DFT results

Formula & Space group & System & Theory & Remark & Result & experiment \\
\hline
SiO$_{2}$ & I-4 & - & PBE & - & lattice constant a 8.839 angstrom; unit cell dimension c 5.060 angstrom; density 2.019 g/cm³; avg. NN distance r$_{NN}$ 1.635 angstrom; shortest interatomic distance d$_{min}$ 1.633 angstrom & SiO2 (hexagonal): density = 2650 kg/m³, or 2.65 g/cm³ (298 K) \\
ScNbAl$_{2}$Sb$_{2}$ & Pm & - & PBEsol & - & lattice constant a 3.945 angstrom; b lattice parameter 3.971 angstrom; unit cell dimension c 7.647 angstrom; density 6.245 g/cm³; avg. NN distance r$_{NN}$ 2.816 angstrom; average distance between Al and its 6 nearest neighbours 2.819 angstrom & - \\
LaYO3 & P-3m1 & F substituting for O (next to 4 Y), 4.17% F & PBEsol & - & lattice constant a 3.786 angstrom; unit cell dimension c 11.83 angstrom; mean distance between the dopant and its 4 nearest neighbours 2.362 angstrom; ΔV$_{atom}$/V$_{atom}$ 0.413 % & - \\
AlB$_{5}$N$_{6}$ & Cm & - & rVV10 & - & lattice constant a 13.09 angstrom; b lattice parameter 2.598 angstrom; unit cell dimension c 7.114 angstrom & - \\
MoTaS$_{4}$ & P-6m2 & - & PBE+D3(BJ) & - & lattice constant a 3.228 angstrom; unit cell dimension c 12.00 angstrom & - \\
Ta4C3 & R3m & N substituting for C (site 1 of 3), 1 in 12 & PBE & - & lattice constant a 3.130 angstrom; unit cell dimension c 30.67 angstrom; mean distance between the dopant and its 6 nearest neighbours 2.209 angstrom; ΔV$_{atom}$/V$_{atom}$ -0.323 % & - \\
PtNiGe$_{2}$ & Pmn2$_{1}$ & - & PBE & - & lattice constant a 3.643 angstrom; b lattice parameter 5.579 angstrom; unit cell dimension c 6.060 angstrom; density 10.76 g/cm³; avg. NN distance r$_{NN}$ 2.448 angstrom; shortest interatomic distance d$_{min}$ 2.436 angstrom & - \\
W3MoO12 & P4 & - & PBEsol & - & lattice constant a 5.239 angstrom; unit cell dimension c 7.882 angstrom & - \\
β-MnO2 & P42/mnm & - & PBE & not the ground state & lattice constant a 4.456 angstrom; unit cell dimension c 2.881 angstrom; density 5.048 g/cm³; avg. NN distance r$_{NN}$ 1.891 angstrom; shortest interatomic distance d$_{min}$ 1.891 angstrom & a = 4.398 Å (rutile (β), 298 K), density = 5.026 g/cm³ (pyrolusite, given as specific gravity) \\
AuCuSn$_{2}$ & P-3m1 & - & PBEsol & - & lattice constant a 4.229 angstrom; unit cell dimension c 5.232 angstrom; density 10.20 g/cm³; avg. NN distance r$_{NN}$ 2.667 angstrom; shortest interatomic distance d$_{min}$ 2.616 angstrom & a = 4.26, c = 5.269 Å (single crystal, X-ray diffraction) \\
ordered Ga$_{0.5}$Al$_{0.5}$As & Cm & Si$_\text{As}$ (site 4 of 4), under -0.8% of biaxial strain in the (100) plane ({0001} on the underlying hexagonal axes), 1 in 16 & PBEsol & - & lattice constant a 14.97 angstrom; b lattice parameter 3.983 angstrom; unit cell dimension c 6.884 angstrom; mean distance between the dopant and its 4 nearest neighbours 2.416 angstrom; ΔV$_{atom}$/V$_{atom}$ 0.348 % & - \\
Ti$_{3}$HfCN$_{3}$ & R3m & - & r2SCAN & - & lattice constant a 3.074 angstrom; unit cell dimension c 29.98 angstrom & - \\
ReTiSr2O6 & Fm-3m, #225 & La_Sr defect, 1-in-8 replacement & PBEsol & - & lattice constant a 7.852 angstrom; mean distance between the dopant and its 12 nearest neighbours 2.737 angstrom; ΔV$_{atom}$/V$_{atom}$ 0.093 % & - \\
SrCuSb & P6$_{3}$/mmc & - & r2SCAN & - & lattice constant a 4.513 angstrom; unit cell dimension c 8.899 angstrom & a = 4.527, c = 8.752 Å (powder, X-ray diffraction) \\
Ta2NbC3 & C2/m & - & PBEsol & - & lattice constant a 13.69 angstrom; b lattice parameter 3.142 angstrom; unit cell dimension c 6.286 angstrom; density 12.39 g/cm³; avg. NN distance r$_{NN}$ 2.211 angstrom; lattice parameter β (conventional cell) 103.3 ° & - \\
SrCa$_{2}$F$_{6}$ & I4/mmm & - & r2SCAN & - & lattice constant a 3.922 angstrom; unit cell dimension c 16.75 angstrom & - \\
3R-MoS$_{2}$ & - & Ta$_\text{Mo}$, 1 in 12 & r²SCAN+D3(BJ) & - & lattice constant a 3.191 angstrom; unit cell dimension c 18.15 angstrom; mean distance between the dopant and its 6 nearest neighbours 2.436 angstrom; ΔV$_{atom}$/V$_{atom}$ -0.163 % & - \\
WMo$_{3}$SSe$_{7}$ & P3m1 & I$_\text{Se}$ (site 1 of 7), 1 in 21 & PBE+D3(BJ) & - & lattice constant a 3.265 angstrom; unit cell dimension c 25.51 angstrom; mean distance between the dopant and its 3 nearest neighbours 2.766 angstrom; ΔV$_{atom}$/V$_{atom}$ 0.959 % & - \\
Ga$_{5}$AlSb$_{6}$ & P2 & - & PBEsol & - & lattice constant a 6.124 angstrom; b lattice parameter 6.124 angstrom; unit cell dimension c 9.671 angstrom & - \\
Cu$_{4}$InAu$_{3}$Sn$_{4}$ & P4mm & Cd$_\text{Au}$ (site 3 of 3), 1 in 6 & PBE & - & lattice constant a 4.332 angstrom; unit cell dimension c 12.65 angstrom; mean distance between the dopant and its 10 nearest neighbours 2.939 angstrom; ΔV$_{atom}$/V$_{atom}$ 1.370 % & - \\
cubic CsPbBr$_{3}$ & - & - & PBE & - & lattice constant a 6.006 angstrom; density 4.445 g/cm³; avg. NN distance r$_{NN}$ 3.252 angstrom; average distance between Br and its 2 nearest neighbours 3.003 angstrom & a = 5.874 Å (perovskite, high-temperature form); CsPbBr3 (orthorhombic, Pnma): density = 4.87 g/cm³ (300 K) \\
ZnSiO3 & R32 & Al substituting for Si, 1 in 8 & PBEsol & - & lattice constant a 4.914 angstrom; unit cell dimension c 12.83 angstrom; mean distance between the dopant and its 6 nearest neighbours 1.919 angstrom; ΔV$_{atom}$/V$_{atom}$ 0.721 % & - \\
HfTiGe2 & Pmma & - & PBEsol & - & lattice constant a 7.551 angstrom; b lattice parameter 3.790 angstrom; unit cell dimension c 4.726 angstrom & - \\
WMoS2Te2 & P-6m2 & I substituting for Te, 12.5% I & rev-vdW-DF2 & - & lattice constant a 3.357 angstrom; unit cell dimension c 13.06 angstrom; mean distance between the dopant and its 3 nearest neighbours 2.743 angstrom; ΔV$_{atom}$/V$_{atom}$ -0.304 % & - \\
InSb & P3m1 & Pb substituting for In, 1 in 18 & PBEsol & - & lattice constant a 4.629 angstrom; unit cell dimension c 7.557 angstrom; mean distance between the dopant and its 4 nearest neighbours 2.950 angstrom; ΔV$_{atom}$/V$_{atom}$ 0.951 % & - \\
MnNiAl$_{2}$ & P4/mmm & - & PBE & - & lattice constant a 2.800 angstrom; unit cell dimension c 6.426 angstrom; density 5.524 g/cm³; avg. NN distance r$_{NN}$ 2.526 angstrom; shortest interatomic distance d$_{min}$ 2.502 angstrom & - \\
ordered Hf$_{0.5}$Zr$_{0.5}$N & P-6m2 & P$_\text{N}$, 1 in 18 & LDA & - & lattice constant a 3.153 angstrom; unit cell dimension c 5.433 angstrom; mean distance between the dopant and its 6 nearest neighbours 2.397 angstrom; ΔV$_{atom}$/V$_{atom}$ 2.872 % & - \\
CdAs$_{2}$ & I4$_{1}$22 & - & PBEsol & - & lattice constant a 7.950 angstrom; unit cell dimension c 4.665 angstrom; density 5.908 g/cm³; avg. NN distance r$_{NN}$ 2.528 angstrom; average distance between Cd and its 4 nearest neighbours 2.689 angstrom & a = 7.954, c = 4.678 Å, density = 5.88 g/cm³ (tetragonal) \\
SbO$_{2}$F & P4$_{2}$/mmc & - & PBEsol & - & lattice constant a 3.958 angstrom; unit cell dimension c 7.626 angstrom; density 4.802 g/cm³; avg. NN distance r$_{NN}$ 1.943 angstrom; average distance between Sb and its 6 nearest neighbours 1.955 angstrom & - \\
HfMoN2 & P-6m2 & - & LDA & - & lattice constant a 2.953 angstrom; unit cell dimension c 5.446 angstrom; density 12.22 g/cm³; avg. NN distance r$_{NN}$ 2.165 angstrom; average distance between Mo and its 6 nearest neighbours 2.147 angstrom & - \\
TiTaSi4 & C2 & - & r2SCAN & - & lattice constant a 3.534 angstrom; b lattice parameter 13.74 angstrom; unit cell dimension c 3.574 angstrom & - \\
PdNi & R-3m & - & LDA & - & lattice constant a 2.630 angstrom; unit cell dimension c 12.39 angstrom & - \\